CsCl-type LuHg (Pm-3m): calculated and measured properties

Volume: calculated: PET-MAD-S 1.6 (machine-learned potential) 23.7 Å³/atom; PBE+D3 23.71 Å³/atom; optB88-vdW 23.11 Å³/atom; PET-OMat-S (machine-learned potential) 24.23 Å³/atom; SCAN 22.85 Å³/atom; PET-OMAD-S (machine-learned potential) 23.15 Å³/atom; MACE-MPA-0 (machine-learned potential) 24.25 Å³/atom; DFT (r2SCAN) 23.78 Å³/atom; DFT (LDA) 22.35 Å³/atom; DFT-PBEsol 23.18 Å³/atom; vdW-DF-cx 22.22 Å³/atom; RPBE 25.39 Å³/atom; PBE+D3(BJ) 23.53 Å³/atom; DFT-PBE 24.43 Å³/atom | lab: 23.46 Å³/atom (diffraction)
Lattice constant a: calculated: DFT-PBE 3.648 Å; DFT-PBEsol 3.592 Å | lab: 3.607 Å (CsCl type, 298 K)